| compound | space group | case | method | remark | result | experiment |
|---|---|---|---|---|---|---|
| tantalum ruthenium selenide (TaRuSe$_{4}$) | P2$_{1}$/c | - | DFT (PBE) | - | formation energy -0.31 eV/atom | - |
| LaHg2 | P6/mmm | -3% biaxial strain in the (0001) plane, other dimensions held | PET-OMat-S (machine-learned potential) | - | energy relative to the unstrained cell 24.21 meV/atom; mean in-plane stress, positive in tension -5.213 GPa | - |
| calcium tantalum tin oxide (Ca$_{2}$TaSnO$_{6}$) | P4/mmm | - | SevenNet-l3i5 (machine-learned potential) | - | elastic constant C44 33.99 GPa; Poisson's ratio (Hill average) 0.320; longitudinal speed of sound in a polycrystal 5.953 km/s; transverse speed of sound in a polycrystal 3.061 km/s; elastic Debye temperature 428.9 K | - |
| CdCaB$_{4}$H$_{16}$ | Cmm2 | - | DFT (PBEsol) | - | volume 10.0 Å³/atom | - |
| LaTiO$_{3}$ (lanthanum titanium trioxide) | P3m1 | - | DFT (PBE) | - | volume 13.5 Å³/atom | LaTiO3 (Pm-3m): volume 12.05 Å³/atom (diffraction) |
| tin germanide (Sn$_{5}$Ge$_{7}$) | C2 | +3% biaxial strain in the (010) plane | HSE06 hybrid DFT | - | calculated band gap 0.24 eV | - |
| Pt7Au | Fm-3m | - | PET-OMAD-S (machine-learned potential) | - | lowest optical phonon at the zone centre (negative if imaginary) 87.05 cm⁻¹ | - |
| hafnium zirconium titanium oxide (Hf$_{2}$ZrTiO$_{8}$) | Cmm2 | -3% uniaxial strain along [100] | HSE06 hybrid DFT | - | calculated smallest direct gap 4.210 eV | - |
| yttrium vanadium aluminum antimonide (Y$_{2}$V$_{2}$AlSb) | Amm2 | - | SevenNet-l3i5 (machine-learned potential) | not the ground state | lowest optical phonon at the zone centre (negative if imaginary) 76.06 cm⁻¹ | - |
| titanium niobium nitride (Ti$_{2}$NbN$_{3}$) | Immm | - | DFT-LDA | doubtful: it includes the strain energy of another functional's geometry | energy relative to the Pmmm order -9.079 meV/atom | - |
| CdAlS2Cl | P2/m | - | DFT-LDA | - | lowest optical phonon at the zone centre (negative if imaginary) 39.77 cm⁻¹; mean electronic relative permittivity 5.918; long-wavelength refractive index (mean over directions) 2.433 | - |
| rubidium gallium hydride (RbGaH$_{4}$) | I$\bar{4}$m2 | - | DFT-LDA | - | hole mass (harmonic mean over directions) 0.859 m_e | - |
| AlGaNAs | R3m | -0.75% biaxial strain in the (0001) plane | r2SCAN meta-GGA | - | volume 16.4 Å³/atom | - |
| InBN$_{2}$ | P3m1 | - | PET-MAD-S 1.6 (machine-learned potential) | without LO-TO splitting | highest zone-center phonon frequency 1159 cm-1 | - |
| sodium lithium tantalum oxide (NaLiTa$_{2}$O$_{6}$) | R3 | - | MACE-MPA-0 (machine-learned potential) | - | volume 11.7 Å³/atom | - |
| InS (indium monosulfide) | - | ultrathin sheet | DFT (PBE) | - | electron affinity 4.47 eV | - |
| strontium calcium titanium oxide (SrCaTi$_{2}$O$_{6}$) | P4/mmm | - | PBEsol+U | - | calculated band gap 2.22 eV | - |
| yttrium indium nitride (YInN$_{2}$) | R$\bar{3}$m | - | PET-OMAD-S+D3(BJ) (machine-learned potential) | - | bulk modulus 172 GPa | - |
| strontium calcium platinum oxide (Sr$_{3}$CaPtO$_{6}$) | R$\bar{3}$c | - | MS2 | doubtful | mean electron effective mass 3.37 m_e | - |
| magnesium hafnium titanium oxide (MgHfTiO$_{5}$) | Amm2 | -3.6% uniaxial strain along [001], other dimensions held | DFT (PBEsol) | doubtful | energy relative to the unstrained cell 14.78 meV/atom | - |
| Hf2S3Se | - | sheet | PET-MAD-S 1.6 (machine-learned potential) | - | formation energy -1.74 eV/atom | - |
| AlGeSiO6 | P2 | +1.6% biaxial strain in the (001) plane | DFT-LDA | - | volume 15.9 Å³/atom | - |
| Ir-Cu compound IrCu$_{3}$ | Cmmm | on the lattice of CoCu3 | DFT (PBE) | - | density of states within about 0.2 eV of the Fermi level 0.616 states/eV per atom; mean Fermi velocity 4.170 10⁵ m/s | - |
| mercury manganese sulfide (HgMnS$_{2}$) | Cm | -0.8% biaxial strain in the (001) plane | RPBE | - | largest spin moment on one atom 4.442 μB | - |
| Ba2YCu5S6 | C2/m | - | MACE-MPA-0 (machine-learned potential) | without LO-TO splitting | highest zone-center phonon frequency 363 cm-1 | - |
| gadolinium copper indium oxide (GdCuInO$_{4}$) | I4mm | - | TPSS | - | calculated band gap 0.00 eV | - |
| Ru-Ga compound Ru$_{3}$Ga | Fm$\bar{3}$m | - | vdW-DF-C09 | - | net magnetic moment 0.31 μB/atom | - |
| L10 NiCu | P4/mmm | - | DFT (PBEsol) | - | formation energy 0.05 eV/atom | - |
| Zn$_{5}$S$_{2}$SeTe$_{2}$ | I$\bar{4}$m2 | - | PET-OMAD-S (machine-learned potential) | without LO-TO splitting | highest zone-center phonon frequency 296 cm-1 | - |
| strontium calcium ruthenium oxide (SrCaRu$_{2}$O$_{6}$) | I$\bar{4}$2m | +3% biaxial strain in the (001) plane | DFT (PBEsol) | - | lattice constant a 5.588 Å; lattice constant c 7.548 Å; density 6.001 g/cm³; mean distance to the nearest neighbour 2.051 Å; shortest distance from Ru to its first shell of neighbours 1.887 Å; longest distance from Ru to its first shell of neighbours 2.031 Å | - |
| Al2O3 | R3m | +1.5% biaxial strain in the (0001) plane | DFT-LDA | without LO-TO splitting | highest zone-center phonon frequency 795 cm-1 | unstrained Al2O3 (corundum, R-3c): highest zone-centre phonon 751 cm⁻¹ (ceramic, Raman backscattering) |
| lithium iron cobalt oxide (Li$_{2}$FeCoO$_{4}$) | P2/m | - | DFT-LDA | doubtful: it includes the strain energy of another functional's geometry | energy relative to the C2/m structure -6.19 meV/atom | - |